Calculated properties

orthorhombic CdSTe4 in Pmn21, #31 by SevenNet-0 (machine-learned potential) (remark: doubtful: it relaxed to a cell whose proportions differ from the given one's by over 8%; without LO-TO splitting) → highest zone-center phonon 282 cm-1
t-ZrO2, +2.25% shear strain between [110] and [001] by HSE06@PBE → computed smallest direct gap 6.210 eV [measured: ZrO2 (tetragonal, P42/nmc): smallest direct gap 5.87 eV (film, nanostructure, 5 nm layers in Al2O3 nanolaminate, Al2O3 absorption subtracted, optical transmission and reflection)]
cubic GaN in Fm-3m, #225, on the lattice of AlN by PET-OMat-S (machine-learned potential) → longitudinal speed of sound in a polycrystal 8.660 km/s, transverse speed of sound in a polycrystal 4.868 km/s, elastic Debye temperature 792.8 K [measured: unstrained GaN (P63mc): transverse speed of sound 4.44 km/s (from the single-crystal elastic constants), Debye temperature 600 K (298 K); unstrained GaN (wurtzite, P63mc): longitudinal speed of sound 8 km/s]
orthorhombic MnTiO3 in Imma, #74 by r2SCAN (remark: not the ground state) → magnetic moment 1.00 μB/atom